First-principles data

DFT-PBEsol predicts that the (100) PtNiGeSi surface (Pmn2_1) (7.0 Å film) has an electron work function of 4.83 eV.
DFT (LDA) predicts that the (100) tetragonal rutile VO2 surface (6.8 Å film) has an electron work function of 5.90 eV. As measured, VO2 (P21/c) has a work function of 4.81 eV.
PBE+D3(BJ) gives a two-dimensional crystal of 1T-TaS2 (2 layers) an electron work function of 5.09 eV. In experiments on TaS2 (P-3m1), the work function is 5.2 eV.
DFT-PBE gives the (100) surface of VTaO4 (Cmmm) (9.9 Å film) an electron work function of 4.23 eV.